Q: What does revPBE+D3 give for zinc-blende SeZn?
A: The V/N is 22 Å³/atom.
Measurements on SeZn (F-43m) find a volume of 22.55 Å³/atom (diffraction).